DFT results

When CuAgZn4In2Se8 [Amm2] is calculated with r2SCAN, the volume is 24 Å³/atom.

We ran PBE+D3(BJ) on MgAl2S4 [R-3m] and found that its volume is 20 Å³/atom. As measured, MgAl2S4 (Pnma) has a volume of 19.10 Å³/atom (diffraction).

When Ta2NbAsC2 [Pm] is calculated with PET-OMAD-S (machine-learned potential), the volume is 14 Å³/atom.

When TlGaSeTe [P4/mbm] is calculated with PBE, the volume is 30 Å³/atom.

When CoNi2Sn2S2 [C2/m] is calculated with PBEsol, the volume is 16 Å³/atom.

When orthorhombic MgSiN2 is calculated with PBE+D3(BJ), the volume is 11 Å³/atom.

We ran PBE on Cs2GeF6 [Fm-3m] and found that its volume is 21 Å³/atom. In the lab, it shows a volume of 20.18 Å³/atom (diffraction).

We ran LDA on W2Mo [Fmmm] and found that its volume is 15 Å³/atom.

We ran PBE+D3(BJ) on Ca3AsPO8 [R3m] and found that its volume is 12 Å³/atom.

We ran PBE on Ga2Al2SbAs3 [Fmm2] and found that its volume is 25 Å³/atom.

We ran SevenNet-0 (machine-learned potential) on SiGe3 [Imm2] and found that its volume is 23 Å³/atom.

When CsRbPb2Cl3IBr2 [Pmm2] is calculated with MACE-MPA-0 (machine-learned potential), the volume is 42 Å³/atom.

We ran PBEsol on AgCrSeTe [Cm] and found that its volume is 23 Å³/atom.

When Cu3Au-type ScIr3 is calculated with PET-MAD-S 1.6 (machine-learned potential), the volume is 15 Å³/atom.

We ran PBE+D3(BJ) on In6Ga6S6Te5Se [P31m] and found that its volume is 28 Å³/atom.

We ran PET-OMat-S (machine-learned potential) on CsK3Li2La2Cl12 [P-4m2] and found that its volume is 31 Å³/atom.